First-principles data

Compound & Space group & Case & Functional & Remark & Result & measured \\
\hline
VTiGe4 & C2/m & - & optB88-vdW & - & computed electronic band gap 0.0 eV & - \\
VFeBi & P63/mmc, No. 194 & - & LDA & doubtful & net magnetization 0.2 μB per atom & - \\
Ni3NCl2I & Pm, No. 6 & - & PBEsol+SOC & - & net magnetization 0.0 μB per atom & - \\
CaSc2TiO6 & R3, No. 146 & - & HSE06 & - & computed electronic band gap 5.2 eV & - \\
CsBe4P3 & P4/mmm, No. 123 & -1% uniaxial strain along [100] & LAK & - & average volume per atom 17 A^3/atom & - \\
NbWSSe3 & P3m1, No. 156 & at 8 GPa & GFN1-xTB (tight binding) & - & average volume per atom 16 A^3/atom & - \\
Ga2Al2PAs3 & Fmm2 & -0.75% biaxial strain in the (001) plane & PBEsol & - & energy relative to the unstrained structure 0.919 meV/atom; average of the two in-plane principal stresses (tension taken as positive) -0.896 GPa & - \\
B1 SrO & - & -0.5% uniaxial strain along [110] & rigid-ion Morse (force field) & - & average volume per atom 17 A^3/atom & unstrained SrO (Fm-3m): volume 17.01 Å³/atom (diffraction) \\
W3MoN4 & Pm, No. 6 & - & HSE06 & - & computed electronic band gap 0.0 eV & - \\
AgRbBi2S4 & C2, No. 5 & - & AM05 & - & computed min. direct gap 0.952 eV & - \\
CaC2-III & C2/m & - & r2SCAN & without LO-TO splitting & ω_max(Γ) 1931 1/cm & CaC2 (I4/mmm): highest zone-centre phonon 1864 cm⁻¹ (powder, Raman at room temperature) \\
Al4Se3S3 & Cm, No. 8 & +1% uniaxial strain along [001] & revPBE0 & - & computed electronic band gap 3.1 eV & - \\